DFT (r2SCAN) gives Cu$_{2}$LiS$_{4}$Sb in I$\bar{4}$2m, no. 121 a calculated direct band gap of 0.427 eV. DD-r²SCANH gives IrKS$_{2}$ in R$\bar{3}$m, no. 166 a calculated direct band gap of 2.418 eV. DD-r²SCANH predicts that C$_{8}$H$_{6}$Se$_{2}$ in P2$_{1}$/c, no. 14 has a calculated direct band gap of 4.471 eV. HSE06@PBE gives rutile F$_{2}$Mg in P4$_{2}$/mnm, no. 136 (-2% biaxial strain in the (001) plane) a calculated direct band gap of 9.595 eV. Experiment gives unstrained F2Mg (P42/mnm) a band gap of 12.4 eV (reflectance). DFT (r2SCAN) predicts that C$_{10}$H$_{4}$Cl$_{4}$N$_{2}$O$_{2}$ in C2/c, no. 15 (at 3 GPa) has a calculated direct band gap of 2.820 eV. hybrid DFT (HSE06) gives HgS$_{4}$Sn$_{2}$Zn in Cm, no. 8 a calculated direct band gap of 1.178 eV. hybrid DFT (HSE06) predicts that PbHg3Te4 in R3m has a calculated direct band gap of 0.621 eV. DFT (LDA) predicts that C$_{2}$H$_{9}$N$_{4}$O$_{4}$As in Cc, no. 9 (on the lattice of C2H9N4O4P) has a calculated direct band gap of 4.789 eV. DFT (PBEsol) gives Hf$_{2}$O$_{8}$SiTi in Cmm2, no. 35 (-3% biaxial strain in the (001) plane, other dimensions held) a calculated direct band gap of 2.243 eV. DFT (r2SCAN) predicts that Y2TaN3O in Immm has a calculated direct band gap of 0.581 eV. hybrid DFT (HSE06) predicts that Al$_{4}$BaPbS$_{8}$ in P422, no. 89 (+3% biaxial strain in the (100) plane, other dimensions held) has a calculated direct band gap of 4.002 eV, an elastic strain energy of 12.95 meV per atom and an average in-plane stress (σ$_{xx}$ + σ$_{yy}$)/2 (tensile > 0) of 2.657 GPa. HSE06+D3 predicts that HfS$_{3}$SeTi in Cm, no. 8 (+3.6% shear strain between [001] and [010]) has a calculated direct band gap of 0.887 eV, an elastic strain energy of 5.116 meV per atom and a shear stress τ of 2.082 GPa. hybrid DFT (HSE06) predicts that NaGaTe2 in P-4m2 has a calculated direct band gap of 1.210 eV and a 50th-percentile optical transition energy of 5.348 eV. mBJ gives C10H10Fe in P21/c (at 1 GPa) a calculated direct band gap of 3.640 eV. DFT (r2SCAN) gives Ag$_{4}$Hg$_{2}$SSeSi$_{2}$Te$_{6}$ in P1, no. 1 a calculated direct band gap of 0.250 eV. TM predicts that Ge$_{3}$Si$_{2}$ in R3m, no. 160 (at 4.5 GPa) has a calculated direct band gap of 1.012 eV. PBEsol+D3(BJ) gives InGa2AlP4 in P-42m a calculated direct band gap of 1.334 eV. DFT (r2SCAN) gives Ge$_{3}$Se$_{3}$SnTe in Pm, no. 6 (-1.2% biaxial strain in the (001) plane) a calculated direct band gap of 0.776 eV. GW (G0W0 from r²SCAN) gives AlSe in P6$_{3}$mc, no. 186 a calculated direct band gap of 3.471 eV. mBJ predicts that wolframite-type GaO$_{4}$Ta in P2/c, no. 13 (+1% biaxial strain in the (001) plane) has a calculated direct band gap of 5.249 eV. DSH predicts that C$_{7}$H$_{3}$ClN$_{2}$O$_{2}$ in P$\bar{1}$, no. 2 has a calculated direct band gap of 5.608 eV. AM05 predicts that AgLi$_{3}$Lu$_{4}$Se$_{8}$ in P$\bar{3}$m1, no. 164 has a calculated direct band gap of 1.129 eV. r²SCANh predicts that C$_{12}$H$_{10}$Cl$_{2}$HgN$_{2}$O$_{4}$ in P$\bar{1}$, no. 2 (-1.5% biaxial strain in the (001) plane) has a calculated direct band gap of 3.487 eV. TASK gives C12H6N2O2S2 in P21/c (at 6 GPa) a calculated direct band gap of 1.091 eV. revTPSS gives Lu$_{2}$O$_{7}$Si$_{2}$ in Fd$\bar{3}$m, no. 227 a calculated direct band gap of 5.380 eV. Measurements on Lu2O7Si2 (C2/m) find an optical gap of 7.15 eV (10 K, exciton peak in synchrotron VUV luminescence excitation). hybrid DFT (HSE06) gives Na$_{2}$S$_{4}$SnZn in I$\bar{4}$2m, no. 121 a calculated direct band gap of 2.638 eV and a 50th-percentile optical transition energy of 7.344 eV. Measurements on Na2S4SnZn (tetragonal, I-4) find a band gap of 3.1 eV. hybrid DFT (HSE06) gives Hg$_{4}$Se$_{2}$Te$_{3}$Zn in I$\bar{4}$m2, no. 119 (+0.5% biaxial strain in the (001) plane) a calculated direct band gap of 0.177 eV. HSEsol predicts that Cl$_{6}$KNaSr$_{2}$ in R3, no. 146 has a calculated direct band gap of 6.525 eV. hybrid DFT (HSE06) predicts that CdHgMg$_{2}$Te$_{4}$ in I$\bar{4}$, no. 82 (-3% biaxial strain in the (001) plane) has a calculated direct band gap of 1.915 eV, an orientationally averaged effective hole mass (harmonic average) of 0.306 m₀, an elastic strain energy of 8.398 meV per atom and an average in-plane stress (σ$_{xx}$ + σ$_{yy}$)/2 (tensile > 0) of -1.307 GPa. HSE06@PBE gives C$_{6}$NH$_{6}$Br$_{3}$ in P2$_{1}$/m, no. 11 (-2% biaxial strain in the (001) plane) a calculated direct band gap of 4.443 eV. r²SCAN0 gives K6Na6BiSb3 in Cm a calculated direct band gap of 1.521 eV. PBEsol+D3(BJ) gives C6H4ClNO in P21 a calculated direct band gap of 0.482 eV.